Task: estimate the r2SCAN result for a (110)-oriented SnGe surface (F-43m) (H-terminated 4.4 Å slab).
Answer: valence band maximum below the vacuum level 5.10 eV

Q: What does HSE06@PBE give for a (110)-oriented MgZnO2 surface (P4/mmm) (slab thickness = 6.4 Å)?
A: The valence band maximum below the vacuum level is 5.83 eV.

Task: estimate the PBE+D3(BJ) result for a sheet of β-GaS (P63/mmc) (3 layers).
Answer: valence band maximum below the vacuum level 5.85 eV
When GaS (P63/mmc) is measured, the ionisation energy is 6.5 eV (ultraviolet photoemission in ultrahigh vacuum).

Q: What does PBEsol give for the (010) surface plane of SiO2 (silicon dioxide) (Cc) (slab thickness = 13.2 Å)?
A: The valence band maximum below the vacuum level is 6.61 eV.
When SiO2 (amorphous) is measured, the ionisation energy is 9.4 eV.

Q: What does r2SCAN+D3(BJ) give for a two-dimensional crystal of BiSb3Se2Te4 (Cm) (1L nanosheet)?
A: The valence band maximum below the vacuum level is 5.14 eV.

Task: estimate the PBE0@PBE result for a (10-10)-oriented wurtzite cadmium(II) sulfide surface (slab thickness = 10.7 Å).
Answer: valence band maximum below the vacuum level 6.94 eV
Experiment gives CdS (P63mc) an ionisation energy of 7.21 eV.

Task: estimate the HSE06@PBE result for a film with its surfaces parallel to the (101) planes of ZrO2 (zirconium oxide) (film thickness ~15 Å).
Answer: valence band maximum below the vacuum level 7.99 eV

Q: What does r2SCAN give for the (110) surface of ZnTe (F-43m) (8.7 Å film)?
A: The valence band maximum below the vacuum level is 5.46 eV.
In the lab, it shows an ionisation energy of 5.76 eV ((110) face).